Computed values

## Na3Sr3GaP4 in P63mc
r²SCAN+rVV10 results
average on-site harmonic force constant for sodium: 35 N/m
average on-site harmonic force constant for strontium: 76 N/m
average on-site harmonic force constant for gallium: 136 N/m
average on-site harmonic force constant for phosphorus: 93 N/m

## DyBi₂O₄Br in P4/mmm
DFT-r2SCAN results
remark: 4f levels left out
hull distance: 0.0 meV per atom
volumetric mass density: 8.65 g/cm^3
DFT+SOC formation energy: -2.097 eV/atom

## Lu₅Y₁₁O₂₄ in P1
DFT-r2SCAN results
remark: signs depend on the cell's orientation
piezoelectric tensor component e11: -0.07 C/m²
piezoelectric tensor component e12: -0.02 C/m²
piezoelectric tensor component e13: -0.01 C/m²
piezoelectric tensor component e14: 0.01 C/m²
piezoelectric tensor component e15: 0.00 C/m²
piezoelectric tensor component e16: 0.00 C/m²

## cassiterite (SnO₂), negative charge carriers (e⁻)
r²SCAN + spin-orbit coupling results
thermoelectric power at 600 K and a carrier density of 1e+18 cm⁻³: -390 uV/K
thermoelectric power at 600 K and a carrier density of 1e+19 cm⁻³: -201 uV/K
thermoelectric power at 600 K and a carrier density of 1e+20 cm⁻³: -64 uV/K

## O1-NiO₂ in P3̄m1, absolute temperature 600 K
r²SCAN+U+rVV10 results
phonon frequency below which 50% of the heat is carried for a grain size of 100 nm: 203 1/cm
phonon frequency below which 90% of the heat is carried for a grain size of 100 nm: 382 1/cm

## CaPtIn in Pnma
DFT-r2SCAN results
Ca RMS displacement per axis at 298 K: 0.102 angstrom
Pt RMS displacement per axis at 298 K: 0.095 angstrom
In RMS displacement per axis at 298 K: 0.092 angstrom

## Ba₃Si₆O₉N₄ in P3
DFT-r2SCAN results
remark: signs depend on the cell's orientation
electronic contribution to the Pockels coefficient r51: 0.05 pm/V
electronic contribution to the Pockels coefficient r13: 0.04 pm/V
electronic contribution to the Pockels coefficient r22: 0.14 pm/V
electronic contribution to the Pockels coefficient r11: -0.10 pm/V
electronic contribution to the Pockels coefficient r41: 0.00 pm/V
electronic contribution to the Pockels coefficient r33: 0.03 pm/V

## AgCrF₆ in P1̄
r²SCAN+U results
remark: without LO-TO splitting
ω_max(Γ): 641 1/cm

## HgP₂ in R3m
r²SCAN+rVV10 results
remark: without LO-TO splitting
ω_max(Γ): 539 1/cm

## Cs2PdSb2 in Cmcm, electrons
r²SCAN + spin-orbit coupling results
remark: The undoped crystal's own electrons and holes change the coefficient by 10 μV/K or more up to 10¹⁹ per cm³ at 900 K, and the second set's often at heavier doping and lower temperature too. Those values hang on the gap, and on giving electrons and holes the same relaxation time. HSE06 gives these bands a gap of 1.23 eV
maximum power factor divided by relaxation time at 300 K: 14 ×10¹⁰ W/(m K² s)
maximum power factor divided by relaxation time at 600 K: 33 ×10¹⁰ W/(m K² s)
maximum power factor divided by relaxation time at 900 K: 47 ×10¹⁰ W/(m K² s)

## CaZnOS in Cmc2₁
DFT-r2SCAN results
centroid of the Ca-projected phonon DOS: 202 1/cm
centroid of the Zn-projected phonon DOS: 167 1/cm
centroid of the O-projected phonon DOS: 413 1/cm
centroid of the S-projected phonon DOS: 234 1/cm

## In₂S₃ in P6₁, absolute temperature 600 K
r²SCAN+rVV10 results
a-axis lattice thermal conductivity: 1.0 W/(m K)
κL along b: 1.0 W/(m K)
c-axis lattice thermal conductivity: 1.3 W/(m K)

## ZnIn₂GeN₄ in I4̄2m, negative charge carriers (e⁻)
HSE06 + spin-orbit coupling results
thermoelectric power at 600 K and a carrier density of 1e+18 cm⁻³: -331 uV/K
thermoelectric power at 600 K and a carrier density of 1e+19 cm⁻³: -152 uV/K
thermoelectric power at 600 K and a carrier density of 1e+20 cm⁻³: -47 uV/K

## Na3Mn2SbO6 in C2/m
r²SCAN+U results
volume per atom: 12 A^3/atom
measured: volume = 11.72 Å³/atom (298 K, diffraction)

## PbO in Pnma, negative charge carriers (e⁻)
r²SCAN + spin-orbit coupling results
maximum power factor divided by relaxation time at 300 K: 9.5 ×10¹⁰ W/(m K² s)
maximum power factor divided by relaxation time at 600 K: 28 ×10¹⁰ W/(m K² s)
maximum power factor divided by relaxation time at 900 K: 49 ×10¹⁰ W/(m K² s)

## Zr₃SnO₈ in P4̄3m, absolute temperature 300 K
DFT-r2SCAN results
lattice thermal conductivity (kL): 4.2 W/(m K)
isotope-pure lattice thermal conductivity (LTC): 4.2 W/(m K)
κL at 100 nm grain size: 3.7 W/(m K)
lattice thermal diffusivity (D_lat): 1.5 mm²/s
CV: 2.78 MJ/(m³ K)
Cv-weighted anharmonic phonon linewidth as % of frequency: 3.5